Within DFT (r2SCAN), Mo2TaBC (Pmc2_1, #26) is found to have a heat of formation of -0.11 eV per atom.
Within PET-MAD-S 1.6 (machine-learned potential), Sn2SrCs2Se4 (C2/m, #12) is found to have a heat of formation of -1.26 eV per atom.
Pt2RuSc3 (P4/mmm, #123) was studied in DFT-PBEsol, where its heat of formation equals -1.04 eV per atom.
Within DFT (r2SCAN), NiPO4 (I41md) is found to have a heat of formation of -1.58 eV per atom.
CuScSr2O6 (Fm-3m, #225) was studied in MS2 (remark: doubtful: it includes the strain energy of another functional's geometry), where its heat of formation equals -2.14 eV per atom.
AlIn8 (I4/mmm, #139) was studied in r²SCAN+D4+SOC (remark: doubtful: it includes the strain energy of another functional's geometry), where its heat of formation equals 0.06 eV per atom.
Ga3AlRu4Mn4Nb4 (P-43m, #215) was studied in DFT-PBEsol, where its heat of formation equals -0.33 eV per atom.
TaVIrCo2 (Cmmm) was studied in DFT-PBEsol, where its heat of formation equals -0.30 eV per atom.
Within DFT-PBEsol, BiLa3Se2 (P-3m1, #164) is found to have a heat of formation of -1.69 eV per atom.
Within MACE-MPA-0 (machine-learned potential), Pt2Ni4Al9 (R3, #146) is found to have a heat of formation of -0.72 eV per atom.
Within BLYP, MgLaZnIn2 (I-4m2) (remark: doubtful: it includes the strain energy of another functional's geometry) is found to have a heat of formation of -0.32 eV per atom.
Within PET-OMat-S (machine-learned potential), HfNiGa (P-62m) is found to have a heat of formation of -0.63 eV per atom.
Cu3Ni8 (C2/m, #12) was studied in optPBE-vdW (remark: doubtful: it includes the strain energy of another functional's geometry), where its heat of formation equals 0.05 eV per atom.
Within hybrid DFT (HSE06), Ni3CoFe (P3m1, #156) (remark: doubtful) is found to have a heat of formation of -0.04 eV per atom.
HfZn2O4 (C2/m, #12) was studied in WC, where its heat of formation equals -2.37 eV per atom.
WCr3V8 (C2/m, #12) was studied in hybrid DFT (HSE06), where its heat of formation equals 0.21 eV per atom.
Within BEEF-vdW, Ca4In2O (I41/amd) (remark: doubtful: it includes the strain energy of another functional's geometry) is found to have a heat of formation of -1.12 eV per atom.
Within hybrid DFT (HSE06), MgTe (P4_2/mnm, #136) is found to have a heat of formation of -1.01 eV per atom. When MgTe (P63mc) is measured, the formation enthalpy is -1.08 eV/atom (powder, tabulated experimental enthalpy).
Within hybrid DFT (HSE06), Sn3RuSr (I4mm, #107) (remark: doubtful: it includes the strain energy of another functional's geometry) is found to have a heat of formation of -0.37 eV per atom.
Al3Zn2LiNi3Sc3 (Imm2, #44) was studied in r²SCAN+rVV10, where its heat of formation equals -0.50 eV per atom.
U3Ga5 (Cmmm) was studied in BEEF-vdW, where its heat of formation equals -0.17 eV per atom.
CaN6 (Fddd, #70) was studied in WC, where its heat of formation equals -0.33 eV per atom. Measurements on CaN6 (Fddd) find a formation enthalpy of 3.5 kcal/mol (298 K).
Li2RuSnO6 (Pnn2) was studied in DFT-PBEsol, where its heat of formation equals -1.46 eV per atom.
MnY2Se2S2 (Imma, #74) was studied in DFT (r2SCAN) (remark: doubtful: it includes the strain energy of another functional's geometry), where its heat of formation equals -1.93 eV per atom.
Ni5CuSc2Ge (Cm, #8) was studied in DFT (r2SCAN), where its heat of formation equals -0.41 eV per atom.
Within DFT (r2SCAN), CuCo3La2As4 (P-4m2, #115) is found to have a heat of formation of -0.78 eV per atom.
Within hybrid DFT (HSE06), ZnMgAlSbO6 (R3, #146) is found to have a heat of formation of -2.19 eV per atom.
SnAu2Sr3 (P4/mmm, #123) was studied in PET-OMat-S (machine-learned potential), where its heat of formation equals -0.70 eV per atom.
BeAs2 (C2/c, #15) was studied in DFT-PBEsol, where its heat of formation equals -0.14 eV per atom.
Mn6SiGe3 (R3m) was studied in PET-OMat-S (machine-learned potential), where its heat of formation equals -0.18 eV per atom.
NiRuHfSi2 (I-4m2, #119) was studied in DFT-PBEsol, where its heat of formation equals -0.77 eV per atom.
Within RPA@r²SCAN, Ru4W (I4/m, #87) is found to have a heat of formation of 0.06 eV per atom.